Calculated properties

crystal & symmetry & case & theory & remark & volume [Å³/atom] & experimental value \\
\hline
ordered MgS0.5Se0.5 & F-43m, no. 216 & - & LDA & - & 24.1 & - \\
TiSSe & P-3m1, no. 164 & - & PBE+D3(BJ) & - & 19.2 & - \\
WNi2Al & Fm-3m, no. 225 & - & MACE-MPA-0 (machine-learned potential) & - & 12.9 & - \\
Ga2AlAs2Sb & I-4m2 & - & PET-MAD-S 1.6 (machine-learned potential) & - & 24.8 & - \\
ordered Hf0.5Zr0.5NbO4 & Amm2, no. 38 & - & PET-MAD-S 1.6 (machine-learned potential) & - & 10.8 & - \\
CGeSi4 & Imm2, no. 44 & [100] axis strained uniaxially by +1.5% & GFN1-xTB (tight binding) & - & 18.2 & - \\
Na2H2OTe & Pm, no. 6 & - & MACE-MPA-0 (machine-learned potential) & - & 18.7 & - \\
W2B & I4/mcm, no. 140 & - & SevenNet-l3i5 (machine-learned potential) & - & 12.5 & volume 12.26 Å³/atom (diffraction) \\
ordered Ta0.5Nb0.5S1.5Se0.5 & P3m1, no. 156 & - & PBE+D3(BJ) & - & 19.4 & - \\
spinel CdAl2S4 & Fd-3m & - & PET-OMat-S (machine-learned potential) & - & 19.9 & CdAl2S4 (I-4): volume 22.82 Å³/atom (diffraction) \\
inverse perovskite Ba3PbO & - & - & PBE+D3 & doubtful & 33.5 & volume 32.54 Å³/atom (diffraction) \\
ScGa2Al3N6 & P3m1, no. 156 & - & MACE-MPA-0 (machine-learned potential) & - & 11.7 & - \\